When NbWSe3Te (P3m1) (+1.5% biaxial strain in the (0001) plane) is calculated with PBE+D3(BJ), the lattice parameter a is 3.437 Å, the c-axis length is 12.90 Å, the calculated density is 8.066 g cm⁻³, the avg. NN distance r_NN is 2.604 Å, the distance from niobium to the closest atom in its first coordination shell is 2.573 Å and the maximum distance from Nb to its first-shell neighbors is 2.777 Å.
When trigonal HgSiBi2 (P3m1) is calculated with GGA-PBEsol, the lattice parameter a is 4.555 Å, the c-axis length is 7.548 Å, the calculated density is 7.919 g cm⁻³, the avg. NN distance r_NN is 2.737 Å, the distance from mercury to the closest atom in its first coordination shell is 2.803 Å and the maximum distance from Hg to its first-shell neighbors is 2.918 Å.
We ran PBE+U on PbV2F8 (I4/mmm) and found that its lattice parameter a is 4.997 Å and its c-axis length is 12.05 Å.
When cubic perovskite CsCaBr3 (Pm-3m) is calculated with GGA-PBEsol, the lattice parameter a is 5.645 Å, the calculated density is 3.809 g cm⁻³ and the avg. NN distance r_NN is 3.056 Å. Measurements on it find a = 5.69 Å. Measurements on CsCaBr3 (Pm-3m) find a density of 3.72 g/cm³ (Eu2+-doped).
When hexagonal ordered InTe0.5Se0.5 (P-6m2) is calculated with r²SCAN+D3(BJ), the lattice parameter a is 4.172 Å, the c-axis length is 34.84 Å, the calculated density is 5.517 g cm⁻³ and the avg. NN distance r_NN is 2.740 Å.
We ran GGA-PBEsol on orthorhombic TiWSi4 (Amm2) (ε_[100] = -1%, uniaxial) and found that its lattice parameter a is 3.834 Å, its b-axis lattice constant is 3.362 Å, its c-axis length is 12.80 Å, its calculated density is 6.924 g cm⁻³, its avg. NN distance r_NN is 2.545 Å and its distance from titanium to the closest atom in its first coordination shell is 2.601 Å.
We ran GGA-PBEsol on hexagonal ordered Ta0.25Nb0.75N (P-6m2) (ε_[0001] = -0.75%, uniaxial) and found that its lattice parameter a is 5.872 Å, its c-axis length is 2.839 Å, its calculated density is 10.10 g cm⁻³, its avg. NN distance r_NN is 2.203 Å, its distance from niobium to the closest atom in its first coordination shell is 2.208 Å and its maximum distance from Nb to its first-shell neighbors is 2.219 Å.
We ran GGA-PBEsol on hexagonal ordered Ta0.5Nb0.5C (P-6m2) and found that its lattice parameter a is 3.025 Å, its c-axis length is 5.714 Å, its calculated density is 10.92 g cm⁻³ and its avg. NN distance r_NN is 2.254 Å.
When tetragonal Co6ZnGeC2 (P4/mmm) (under biaxial strain of +0.8% in the (001) plane) is calculated with DFT-LDA, the lattice parameter a is 3.678 Å, the c-axis length is 7.283 Å, the calculated density is 8.692 g cm⁻³, the avg. NN distance r_NN is 1.972 Å, the distance from carbon to the closest atom in its first coordination shell is 1.792 Å and the maximum distance from C to its first-shell neighbors is 1.850 Å.
When hexagonal ordered NiAs0.5Sb0.5 (P-6m2) (pressurized to 6 GPa) is calculated with GGA-PBEsol, the lattice parameter a is 3.713 Å, the c-axis length is 4.961 Å, the calculated density is 8.803 g cm⁻³, the avg. NN distance r_NN is 2.424 Å, the distance from nickel to the closest atom in its first coordination shell is 2.372 Å and the maximum distance from Ni to its first-shell neighbors is 2.589 Å.
We ran GGA-PBEsol on Ba3In2O6 (I4/mmm) and found that its lattice parameter a is 4.192 Å, its c-axis length is 21.49 Å, its calculated density is 6.487 g cm⁻³ and its avg. NN distance r_NN is 2.245 Å. In the lab, it shows a = 4.192, c = 21.689 Å (diffraction).
When monoclinic B4N3P (C2/m) is calculated with rVV10, the lattice parameter a is 30.52 Å, the b-axis lattice constant is 2.648 Å, the c-axis length is 4.406 Å, the calculated density is 2.169 g cm⁻³, the avg. NN distance r_NN is 1.507 Å and the conventional-cell β is 90.04 degrees.
We ran GGA-PBEsol on orthorhombic GeF2 (P212121) (remark: doubtful) and found that its lattice parameter a is 4.927 Å, its b-axis lattice constant is 4.955 Å and its c-axis length is 7.968 Å. When it is measured, a = 4.682, b = 5.158, c = 8.312 Å (diffraction, on the paper's own axes).
We ran GGA-PBEsol on trigonal Mo3O (P-31c) and found that its lattice parameter a is 4.981 Å, its c-axis length is 9.740 Å, its calculated density is 9.642 g cm⁻³, its avg. NN distance r_NN is 2.155 Å, its distance from oxygen to the closest atom in its first coordination shell is 2.150 Å and its maximum distance from O to its first-shell neighbors is 2.193 Å.
When trigonal TiMo3CN3 (P3m1) (under biaxial strain of -0.75% in the (11-20) plane) is calculated with r2SCAN meta-GGA, the lattice parameter a is 2.868 Å, the c-axis length is 22.30 Å, the calculated density is 8.102 g cm⁻³, the avg. NN distance r_NN is 2.138 Å, the distance from carbon to the closest atom in its first coordination shell is 2.138 Å and the maximum distance from C to its first-shell neighbors is 2.187 Å.
When monoclinic AuCu3Ge4 (P2/m) (ε_[100] = -3%, uniaxial) is calculated with GGA-PBEsol, the lattice parameter a is 4.885 Å, the b-axis lattice constant is 3.938 Å, the c-axis length is 6.621 Å, the calculated density is 8.841 g cm⁻³, the avg. NN distance r_NN is 2.460 Å and the distance from germanium to the closest atom in its first coordination shell is 2.444 Å.